crystal	symmetry	case	functional	remark	result	experiment
MgSiN<sub>2</sub>	P3m1, no. 156	-	PBE	-	calculated minimum direct band gap 1.510 eV	MgSiN2 (Pna21): smallest direct gap = 6.35 eV (film, optical transmittance)
Hf2SiGe	Pmmm	-	r2SCAN	doubtful: it includes the strain energy of another functional's geometry	ΔE<sub>f</sub> -0.46 eV per atom	-
ordered Mg<sub>0.5</sub>Zn<sub>0.5</sub>O	R-3m, no. 166	-	LDA	doubtful: it includes the strain energy of another functional's geometry	relative energy vs. the Pmn21 polymorph -14.56 meV atom⁻¹	-
Hf2PbSiO8	I-4m2	-	PBEsol	doubtful	orientationally averaged effective hole mass (harmonic average) 1.493 m0	-
InTe	C2/m, no. 12	lattice fixed to that of InSe	optB88-vdW	-	calculated minimum direct band gap 0.421 eV	unstrained InTe (tetragonal TlSe-type, I4/mcm): band gap = 0.4 eV (77 K, scanning tunnelling spectroscopy)
hexagonal NiSe	-	-	SCAN	doubtful: it includes the strain energy of another functional's geometry	ΔE<sub>f</sub> -0.23 eV per atom	NiSe (phase not stated): formation enthalpy = -14.1 kcal/mol (298 K)
ZrSnTe<sub>4</sub>	P3m1, no. 156	-	PBE+D3(BJ)	-	density of states within about 0.2 eV of the Fermi energy 0.413 states/eV per atom	-
ScInGa<sub>2</sub>O<sub>6</sub>	P3m1, no. 156	-	r2SCAN	-	electron band mass 0.27 m0	-
ordered SrHf<sub>0.5</sub>Zr<sub>0.5</sub>O<sub>3</sub>	P4/m, no. 83	-	PBEsol	-	orientationally averaged effective hole mass (harmonic average) 1.218 m0	-
CsAu3O2	P-3m1	on the lattice of CsAg3O2	PBE	without LO-TO splitting	top zone-centre optical mode 515 cm⁻¹	-
ordered W<sub>0.5</sub>Mo<sub>0.5</sub>Te<sub>2</sub>	P2<sub>1</sub>/m, no. 11	[100]–[010] shear strain: +1.5%	optB88-vdW	-	density of states within about 0.4 eV of the Fermi energy 0.328 states/eV per atom	-
MgLa<sub>6</sub>Al	P4/mmm, no. 123	-	r2SCAN	-	atomic volume 32.4 Å3/atom	-